formula; space group; system; experiment; functional; remark; result
ZnSn3O4; No. 107; -; -; r2SCAN+D3(BJ)-ATM; -; electron effective mass m* 0.33 m_0
Pb2CSe2; I-4m2; P substituting for C, 1 in 5; -; revPBE+D3(BJ); -; electronic density of states near the Fermi level (within about 0.4 eV) 0.232 states/eV per atom
rutile-type SiO2; -; -; optical gap 8.75 eV (single crystal, 290 K, optical absorption threshold); HSE06@PBE; -; calculated direct gap Eg,dir 7.695 eV
alpha-MoSi2; I4/mmm; -; formation enthalpy -131.9 kJ/mol (298 K); PET-OMat-S (machine-learned potential); -; formation energy from the elements -0.49 eV per atom
Ta2VC3 (001); No. 71; 4.6 Å thin film; -; LDA; -; WF 4.50 eV
InGaAs2 (11-20); No. 156; 6.3 Å thin film; -; HSE03; -; ionization energy 5.53 eV
KAuF4; No. 140; neutral V_F center, calculated in a cell of 24 atoms; -; optB88-vdW; -; "total magnetic moment per cell 1 Bohr magnetons; largest single-site spin moment (m_max) 0.515 Bohr magnetons"
NbS2; P63/mmc; sheet, 2 layers; -; PBE+D3(BJ); -; WF 6.12 eV
ZnSnO3; C2/m; (100) surface, 12.6 Å film; -; PBE; -; ionization energy 6.14 eV
CoNiAl2; P4/mmm; -; -; PBEsol; -; volume per atom 11.5 A^3/atom
InGaSe2; P3m1; sheet, 3 layers; -; PBEsol+D3(BJ); doubtful; ionization energy 5.16 eV
C3Si5 (11-20); No. 160; 6.4 Å thin film; -; PBE; -; electronic density of states near the Fermi level (within about 0.2 eV) 0.230 states/eV per atom
SnPb2S3 (010); No. 71; 8.8 Å thin film; -; HSEsol; -; ionization energy 4.43 eV
chalcopyrite CuGaSe2; -; Pb_Cu center, -1.6% (001) epitaxial strain, dopant fraction 1/8; -; PBEsol; -; substitution energy E_sub 1.86 eV
Mn2Fe2Co (100); No. 12; 11.5 Å thin film; -; r2SCAN; -; net magnetic moment μ 2.40 μB per atom
TaNI; No. 156; two-dimensional crystal, 1 monolayer; -; vdW-DF-cx; -; cleaving energy 0.47 J m⁻²
BaFeCoAs2 (100); No. 119; 5.9 Å thin film; -; PBE; doubtful; calculated bandgap 0.00 eV
Fe (110); No. 225; 7.2 Å thin film; Fe (Im-3m): mean surface energy 2.1 J/m² (generally measured just below the melting point); WC; doubtful: it includes the strain energy of another functional's geometry; surface energy 3.58 J m⁻²
TaNbCN; Pm; W substituting for Nb (site 3 of 3), 1 in 6; -; PBEsol; -; substitution energy E_sub 1.95 eV
Hf3ZrP4I4; No. 156; -; -; MACE-MPA-0+D3(BJ) (machine-learned potential); -; formation energy from the elements -0.94 eV per atom
AsSbSTe2 (010); No. 12; 8.1 Å thin film; -; PBE; -; ionization energy 4.86 eV
In2GaAlSb4; No. 160; -; -; MACE-MPA-0 (machine-learned potential); -; volume per atom 32.9 A^3/atom
TlGaSeTe; No. 156; two-dimensional crystal, 2 ML; -; HSE06; -; calculated direct gap Eg,dir 1.346 eV
GaAlNP (010); No. 8; 7.0 Å thin film; -; WC; -; EA 3.88 eV
WAs2 (100); No. 12; 16.0 Å thin film; -; PBEsol; -; electronic density of states near the Fermi level (within about 0.2 eV) 0.584 states/eV per atom
BaSrHf2O6; Cmmm; -; -; r2SCAN; -; electron effective mass m* 0.50 m_0
TaSe2; No. 194; two-dimensional crystal, 2 ML; -; PBE+D3(BJ); -; "mean NN distance 2.596 Å; distance between the outermost atomic planes 9.726 Å; average spacing between adjacent layers 6.360 Å"
CuInAl4S8; No. 160; neutral V_S center (next to 4 Al), calculated in a cell of 28 atoms; -; PBEsol+U; -; "calculated largest gap near EF 0.236 eV; calculated energy gap between occupied and unoccupied states 0.236 eV"
TaMo2 (001); No. 63; 9.0 Å thin film; -; PBEsol; doubtful; electronic density of states near the Fermi level (within about 0.2 eV) 0.767 states/eV per atom
GeSe; -; Tl_Ge center in a sheet, x_Tl = 5.56%; -; PBEsol; doubtful; WF 4.45 eV
PbMnCl2I2; No. 10; two-dimensional crystal, 1 monolayer; -; PBE+D3(BJ); -; cleaving energy 0.22 J m⁻²
Ir2PtNiSi4; Pm; -; -; PBEsol; -; "unit-cell parameter a 5.317 Å; cell length b 3.492 Å; c 5.985 Å"